| Crystal | Space group | System | Functional | Result | expt. |
|---|---|---|---|---|---|
| Ru3Sb4 | #12 | - | DFT (PBEsol) | lattice parameter a 12.46 Å; unit-cell parameter b 4.102 Å; lattice constant c 5.538 Å; density 9.591 g cm⁻³; mean nearest-neighbor separation 2.631 Å; β (conventional cell) 104.9 ° | - |
| Cs2KVF6 | R-3m | - | PBE+U | lattice parameter a 6.515 Å; lattice constant c 16.04 Å | - |
| ordered Si0.125Ge0.875 | #8 | (010) in-plane biaxial strain of +2% | r2SCAN meta-GGA | lattice parameter a 15.12 Å; unit-cell parameter b 3.945 Å; lattice constant c 7.016 Å; density 4.809 g cm⁻³; mean nearest-neighbor separation 2.451 Å; distance from germanium to the closest atom in its first coordination shell 2.432 Å | - |
| BN | P-6m2 | - | rev-vdW-DF2 | lattice parameter a 2.512 Å; lattice constant c 6.498 Å; density 2.321 g cm⁻³; mean nearest-neighbor separation 1.450 Å | a = 2.504, c = 6.674 Å (α-BN, graphite type); BN (phase not stated): density 2.25 g/cm³ (ceramic, 0 to 5% porosity) |
| ordered Ga0.25Al0.75Sb | #160 | - | DFT (PBE) | lattice parameter a 4.405 Å; lattice constant c 43.12 Å; density 4.383 g cm⁻³; mean nearest-neighbor separation 2.696 Å; distance from gallium to the closest atom in its first coordination shell 2.692 Å; maximum first-shell Ga–neighbour separation r_max 2.696 Å | - |
| trirutile Ta2CoO6 | - | - | DFT (PBEsol) | lattice parameter a 4.753 Å; lattice constant c 9.003 Å; density 8.438 g cm⁻³; mean nearest-neighbor separation 1.990 Å; distance from oxygen to the closest atom in its first coordination shell 1.972 Å; maximum first-shell O–neighbour separation r_max 2.078 Å | a = 4.736, c = 9.171 Å (diffraction) |
| Zn5MgO6 | #156 | - | DFT (PBE) | lattice parameter a 3.291 Å; lattice constant c 15.83 Å; density 5.003 g cm⁻³; mean nearest-neighbor separation 2.000 Å; distance from magnesium to the closest atom in its first coordination shell 1.985 Å; maximum first-shell Mg–neighbour separation r_max 1.998 Å | - |
| ordered Ge0.5SiSn0.5C | #156 | (0001) in-plane biaxial strain of +2.4% | DFT (PBEsol) | lattice parameter a 3.572 Å; lattice constant c 8.663 Å; density 4.711 g cm⁻³; mean nearest-neighbor separation 2.001 Å; distance from silicon to the closest atom in its first coordination shell 1.863 Å; maximum first-shell Si–neighbour separation r_max 2.134 Å | - |
| InLiO2 | #166 | ε_[0001] = -0.75%, uniaxial | DFT (PBEsol) | lattice parameter a 3.179 Å; lattice constant c 14.84 Å; density 5.897 g cm⁻³; mean nearest-neighbor separation 2.203 Å; distance from lithium to the closest atom in its first coordination shell 2.234 Å; maximum first-shell Li–neighbour separation r_max 2.234 Å | - |
| PtIrMn3Mo3 | #6 | (001) in-plane biaxial strain of +3% | DFT-LDA | lattice parameter a 5.497 Å; unit-cell parameter b 4.338 Å; lattice constant c 5.303 Å; density 12.84 g cm⁻³; mean nearest-neighbor separation 2.530 Å; distance from molybdenum to the closest atom in its first coordination shell 2.479 Å | - |
| ordered NbW0.5Mo0.5Se4 | #44 | - | PBE+D3(BJ) | lattice parameter a 3.349 Å; unit-cell parameter b 25.25 Å; lattice constant c 5.801 Å; density 7.427 g cm⁻³; mean nearest-neighbor separation 2.561 Å; distance from niobium to the closest atom in its first coordination shell 2.580 Å | - |
| V2Rb3O2F7 | #15 | - | PBE+U | lattice parameter a 6.168 Å; unit-cell parameter b 10.64 Å; lattice constant c 15.05 Å; β (conventional cell) 90.70 ° | - |